Simulation summary

Calculations on hcp Sc (space group No. 194) with DFT (PBEsol) yield an a-axis length of 3.277 angstrom, a c lattice constant of 5.082 angstrom, a D_calc of 3.158 g/cm^3, a mean NN distance of 3.168 angstrom, a minimum first-shell distance around Sc of 3.168 angstrom and a maximum distance from Sc to its first-shell neighbors of 3.277 angstrom. Experimentally, it has a = 3.309, c = 5.268 Å (hexagonal close packed, 298 K, average of several determinations) and a density of 2.989 g/cm³ (hexagonal).
With DFT (PBEsol), we obtain for Cd4La (space group No. 139) (applied [100]–[001] shear of +1.8%) an electronic density of states near the Fermi level (within about 0.2 eV) of 0.737 states/eV per atom, a strain energy of 0.664 meV per atom and a shear stress of 0.502 GPa.
Calculations on GaAlO3 (space group R3m) (-1% uniaxial strain along [1-100]) with PBE+D3(BJ) yield an average transverse strain of 0.520 %.
Calculations on Hf5Ge3 (space group No. 193) (-1.5% biaxial strain parallel to (10-10), zero out-of-plane strain) with DFT (PBE) yield a calculated Eg of 0.00 eV. As measured, unstrained Hf5Ge3 (P63/mcm) has a band gap of 0 eV (metallic, no gap).
Calculations on AlCr2VO6 (space group No. 146) (ε_biax = -1% in the (0001) plane) with DFT (PBE) (remark: not the ground state) yield an a-axis length of 4.934 angstrom, a c lattice constant of 13.68 angstrom, a D_calc of 4.798 g/cm^3, a mean NN distance of 1.931 angstrom, a minimum first-shell distance around Cr of 1.961 angstrom and a maximum distance from Cr to its first-shell neighbors of 2.041 angstrom.
With rev-vdW-DF2, we obtain for PbSnO2 (space group No. 8) a hole eff. mass (directional harmonic avg.) of 1.527 m0.
Calculations on Ni2Co3Fe2 (space group No. 107) with DFT (PBE) yield an atomic volume of 11.1 Å3/atom.
Calculations on cubic K2SiF6 (space group No. 225) ([111] axis strained uniaxially by -1.5%) with MACE-MPA-0 (machine-learned potential) yield an atomic volume of 15.9 Å3/atom. Experiment gives unstrained K2SiF6 (Fm-3m) a volume of 14.99 Å³/atom (diffraction).